Simulation summary

When BiGaIn₂P₂ [Cm] is calculated with r2SCAN+SOC (remark: doubtful: the gap is so narrow that the bands may be crossed or inverted), the calculated minimum direct band gap is 0.196 eV.
We ran DFT (LDA) on ClHIn [Immm] (at the lattice parameters of InHBr) and found that its calculated minimum direct band gap is 1.366 eV.
We ran DFT (LDA) on AlAsC₂Mo₄ [P6̄m2] (at the lattice parameters of Nb₄AlC₂As) and found that its D(E) averaged from about 0.2 eV below to about 0.2 eV above EF is 0.676 states/eV per atom.
We ran DFT (r2SCAN) on Au₂HgScSi₂ [P6̄m2] and found that its D(E) averaged from about 0.2 eV below to about 0.2 eV above EF is 0.299 states/eV per atom.
When AcNaSeTe [R3m] is calculated with DFT (r2SCAN) (remark: without LO-TO splitting), the top zone-centre optical mode is 152 cm^-1.
We ran DFT (r2SCAN) on BiCuSn [P6₃mc] (P = 1 GPa) and found that its ΔV/V is -1.962 %.
We ran DFT (PBEsol) on CoGaHfOs [F4̄3m] and found that its bulk modulus K is 221 GPa.
When CuHfZr₄ [P4/mmm] is calculated with DFT (r2SCAN) (remark: without LO-TO splitting), the top zone-centre optical mode is 187 cm^-1.
We ran DFT (r2SCAN) on Au₄SnZn₃ [Im3̄m] and found that its volume per atom is 17 Å3/atom.
When As₂Co₂Ta [P3̄m1] is calculated with DFT (r2SCAN), the D(E) averaged from about 0.2 eV below to about 0.2 eV above EF is 0.591 states/eV per atom.
When Cd₂Te₃Zn [P3m1] is calculated with hybrid DFT (HSE06), the calculated minimum direct band gap is 1.546 eV.
When CuLiTi₄ [Cmmm] (at the lattice parameters of Zr₄LiCu) is calculated with DFT (r2SCAN) (remark: without LO-TO splitting), the top zone-centre optical mode is 350 cm^-1.
We ran DFT (r2SCAN) on CaNiPd [Imma] and found that its EPC constant λ is 0.209 and its electronic mean free path at room temperature is 7.036 nm.
We ran r2SCAN+D3(BJ) on Hg₂MgTe₅Zn₂ [R3m] and found that its volume per atom is 32 Å3/atom.
We ran hybrid DFT (HSE06) on CaCu₂Ga₂Sc [P3̄m1] and found that its elastic stiffness constant C33 is 99.66 GPa, its elastic stiffness constant C44 is 29.13 GPa, its Voigt-Reuss-Hill Poisson ratio ν_VRH is 0.223, its longitudinal wave speed cL in a polycrystal is 4.926 km s⁻¹, its transverse wave speed cT in a polycrystalline solid is 2.942 km s⁻¹ and its Debye temperature from elastic constants is 363.4 K.
When CsKLi₂O₂ [Cm] (at the lattice parameters of CsKIn₂O₂) is calculated with DD-r2SCANH, the calculated VBM–CBM gap is 4.0 eV.
When Ba₂IrNZn [P4/mmm] (+2% uniaxial strain parallel to [110]) is calculated with DFT (PBEsol) (remark: without LO-TO splitting), the top zone-centre optical mode is 824 cm^-1.
We ran DFT (r2SCAN) on ordered Cd₀.₅Zn₀.₅Ga₃ [P4/mmm] and found that its E_form is 0.1 eV/atom.
We ran DFT (r2SCAN) on BiLi₃Te₄ [Cmmm] and found that its D(E) averaged from about 0.2 eV below to about 0.2 eV above EF is 0.183 states/eV per atom.
When AlGa₅N₆ [C222] is calculated with PET-OMat-S (machine-learned potential) (remark: without LO-TO splitting), the top zone-centre optical mode is 705 cm^-1.
We ran HISS on NiRu₂ [I4/mmm] and found that its volume per atom is 12 Å3/atom.
We ran hybrid DFT (HSE06) on GaInN₄Sc₂ [P3m1] (uniaxial [0001] strain of +1.6%, laterally clamped) and found that its calculated minimum direct band gap is 2.377 eV.
When copper(I) tetracyanoborate (CuBC₄N₄) [P4̄3m] (-0.8% (001) biaxial strain) is calculated with r2SCAN+D4, the calculated VBM–CBM gap is 3.5 eV.
We ran PET-OMat-S (machine-learned potential) on Pb2Sn2SeSTe2 [P2/m] and found that its volume per atom is 31 Å3/atom.
When CaO₃Pd [P6₃mc] is calculated with DFT (PBEsol), the minimum optical phonon frequency ω_min at the Γ point (imaginary modes negative) is -196.3 cm^-1, the average high-frequency dielectric constant is 5.679 and the zero-frequency electronic refractive index (directional average) is 2.383.
We ran DFT (PBEsol) on Ge₃S₂Se [P4/mmm] and found that its calculated VBM–CBM gap is 0.0 eV.
We ran DFT (PBEsol) on AgAuBa₂Se₂Te₄Y₂ [Amm2] and found that its a-axis lattice constant is 10.82 Å, its cell parameter along the b axis is 4.369 Å, its cell length c is 14.62 Å, its density ρ is 6.850 g cm⁻³ and its ⟨dNN⟩ is 2.817 Å.
When O₄SnSr₃ [Amm2] is calculated with r2SCAN+rVV10, the E_form is -2.6 eV/atom.
When K₂PtS₂ [Cmc2₁] is calculated with PET-OMAD-S (machine-learned potential), the volume per atom is 24 Å3/atom. Measurements on K2PtS2 (Immm) find a volume of 23.82 Å³/atom (diffraction).
We ran DFT (r2SCAN) on AgCl₆Na₂Y [R3] and found that its elastic stiffness constant C33 is 38.93 GPa, its elastic stiffness constant C44 is 8.53 GPa, its Voigt-Reuss-Hill Poisson ratio ν_VRH is 0.366, its longitudinal wave speed cL in a polycrystal is 3.656 km s⁻¹, its transverse wave speed cT in a polycrystalline solid is 1.679 km s⁻¹ and its Debye temperature from elastic constants is 191.1 K.
When F₆ScTl [R3̄] (P = 20 GPa) is calculated with DFT (r2SCAN), the volume per atom is 11 Å3/atom.
When Ru₃SiZr₂ [P3̄m1] is calculated with hybrid DFT (HSE06), the calculated VBM–CBM gap is 0.6 eV.